Within mBEEF, rhombohedral NaGaIn₂I₆ [R-3] is found to have a volume of 41.0 Å³/atom.
Ag2CuGaF6 [C2/m] was studied in PET-MAD-S 1.6 (machine-learned potential), where its volume equals 13.6 Å³/atom.
trigonal IrPt₂Al₂ [P-3m1] (P = 20 GPa) was studied in vdW-DF3-opt1, where its volume equals 14.0 Å³/atom.
cubic antiperovskite Ca₃GeO (P = 2 GPa) was studied in MACE-MPA-0 (machine-learned potential), where its volume equals 21.2 Å³/atom. In the lab, Ca3GeO (Pm-3m) at ambient pressure shows a volume of 21.14 Å³/atom (diffraction).
Within DFT (PBEsol), purple plague (AuAl₂) (-0.5% biaxial strain parallel to (111)) is found to have a volume of 18.0 Å³/atom. Experiment gives unstrained AuAl2 (Fm-3m) a volume of 18.00 Å³/atom (diffraction).
tetragonal Pb₃HgTe₄ [P4/mmm] was studied in r2SCAN meta-GGA, where its volume equals 33.4 Å³/atom.
Within MACE-MPA-0 (machine-learned potential), orthorhombic Li₃Sc₃Ag₃AlGa₂ [Imm2] is found to have a volume of 16.9 Å³/atom.
rhombohedral GeSi₃ [R-3] was studied in r2SCAN meta-GGA, where its volume equals 19.0 Å³/atom.
tetragonal KCdAs [P4/nmm] was studied in DFT (PBEsol), where its volume equals 26.8 Å³/atom.
Within HSE06 hybrid DFT, monoclinic CaLa₂Ni₂ [P2/m] is found to have a volume of 27.1 Å³/atom.
Within DFT-LDA, Mg5HgS2Se2Te2 [P1] is found to have a volume of 26.6 Å³/atom.
Within r2SCAN meta-GGA, cubic Mo₆PtAg [Pm-3] is found to have a volume of 15.6 Å³/atom.